Simulation summary

We ran DFT (PBEsol) on half-Heusler titanium cobalt antimonide (under uniaxial strain of -1% in the [110] direction) (remark: without LO-TO splitting) and found that its highest Γ-point phonon frequency is 270 1/cm. In the lab, unstrained TiCoSb (half-Heusler, F-43m) shows a highest zone-centre phonon of 264 cm⁻¹ (300 K, Raman spectroscopy).
We ran PET-MAD-S 1.6+D3(BJ) (machine-learned potential) on Bi4P2Se3 (space group P-3m1) (remark: without LO-TO splitting) and found that its highest Γ-point phonon frequency is 255 1/cm.
We ran PET-OMat-S (machine-learned potential) on AgSbS (space group Pnma) (remark: without LO-TO splitting) and found that its highest Γ-point phonon frequency is 328 1/cm.
When Cu2CdGeSe2S2 (space group P1) is calculated with DFT (r2SCAN) (remark: without LO-TO splitting), the highest Γ-point phonon frequency is 339 1/cm.
When FeGa (space group Cmcm) is calculated with vdW-DF2 (remark: not the ground state; without LO-TO splitting), the highest Γ-point phonon frequency is 252 1/cm.
We ran DFT (r2SCAN) on scheelite-type zirconium germanate (remark: without LO-TO splitting) and found that its highest Γ-point phonon frequency is 794 1/cm. In experiments on it, the highest zone-centre phonon is 802 cm⁻¹ (powder, Raman spectroscopy).
We ran DFT (r2SCAN) on CuSn2GaO4 (space group C2/m) (under uniaxial strain of +3% in the [001] direction) (remark: without LO-TO splitting) and found that its highest Γ-point phonon frequency is 645 1/cm.
When Ga2AlP2As (space group P-3m1) (using the In2AlP2As cell parameters) is calculated with DFT (r2SCAN) (remark: without LO-TO splitting), the highest Γ-point phonon frequency is 228 1/cm.
We ran PET-MAD-S 1.6 (machine-learned potential) on ScTiB4 (space group P6/mmm) (remark: without LO-TO splitting) and found that its highest Γ-point phonon frequency is 771 1/cm.
When PbN3Cl (space group P2_1/m) (under uniaxial strain of +2.4% in the [001] direction) is calculated with DFT (r2SCAN) (remark: without LO-TO splitting), the highest Γ-point phonon frequency is 2096 1/cm.
We ran HSE06+D3(BJ) on RaGa2Br6 (space group R3) (remark: without LO-TO splitting) and found that its highest Γ-point phonon frequency is 309 1/cm.
We ran DFT (PBEsol) on PbCd4Se5 (space group Imm2) (+1.8% shear, axes [100] and [010]) (remark: without LO-TO splitting) and found that its highest Γ-point phonon frequency is 187 1/cm.
When In4AlP2As3 (space group R3m) is calculated with DFT (r2SCAN) (remark: without LO-TO splitting), the highest Γ-point phonon frequency is 366 1/cm.
When hcp Hf (space group P63/mmc) is calculated with DFT (PBEsol) (remark: without LO-TO splitting), the highest Γ-point phonon frequency is 106 1/cm.
When Co3AlNi2 (space group P3m1) is calculated with DFT (r2SCAN) (remark: without LO-TO splitting), the highest Γ-point phonon frequency is 362 1/cm.
When B2 PdAl (+2.25% shear, axes [110] and [001]) is calculated with hybrid DFT (HSE06) (remark: without LO-TO splitting), the highest Γ-point phonon frequency is 244 1/cm.
When SrMgAu2Si2 (space group P-3m1) is calculated with PET-OMat-S (machine-learned potential) (remark: without LO-TO splitting), the highest Γ-point phonon frequency is 266 1/cm.
We ran DFT (PBEsol) on Cd2ZnSeTe2 (space group I-4m2) (on the lattice of Hg2ZnSeTe2) (remark: without LO-TO splitting) and found that its highest Γ-point phonon frequency is 182 1/cm.
We ran SevenNet-l3i5 (machine-learned potential) on BaTiIrGa (space group F-43m) (remark: without LO-TO splitting) and found that its highest Γ-point phonon frequency is 214 1/cm.
We ran SevenNet-l3i5 (machine-learned potential) on NaGaSn (space group P63/mmc) (remark: doubtful: it relaxed to a cell whose proportions differ from the given one's by over 8%; without LO-TO splitting) and found that its highest Γ-point phonon frequency is 187 1/cm.
When Mg3STe2 (space group P-3m1) (under biaxial strain of -1% in the (10-10) plane) is calculated with DFT (PBEsol) (remark: without LO-TO splitting), the highest Γ-point phonon frequency is 306 1/cm.
When ScZrSnC (space group P-3m1) is calculated with DFT (PBEsol) (remark: without LO-TO splitting), the highest Γ-point phonon frequency is 571 1/cm.
We ran optB88-vdW on hexagonal WSi2 (space group P6222) (remark: without LO-TO splitting) and found that its highest Γ-point phonon frequency is 401 1/cm. As measured, WSi2 (I4/mmm) has a highest zone-centre phonon of 450 cm⁻¹ (film, Raman scattering).
We ran B3LYP on KCoO2 (space group P4/nmm) (under biaxial strain of +1% in the (001) plane) (remark: not the ground state; without LO-TO splitting) and found that its highest Γ-point phonon frequency is 784 1/cm.